platinum disulfide (PtS2) (P-3m1), under biaxial strain of +1% in the (0001) plane | PBE+D3(BJ) (remark: doubtful: the gap is so narrow that the bands may be crossed or inverted) | theoretical direct gap Eg,dir 0.974 eV
wurtzite gallium phosphide (P63mc), +2.4% strain applied along the [11-20] axis | PBE0@PBE | theoretical direct gap Eg,dir 2.549 eV [expt.: GaP (P63mc): band gap 2.19 eV (nanostructure, film, 10 K, photoluminescence excitation)]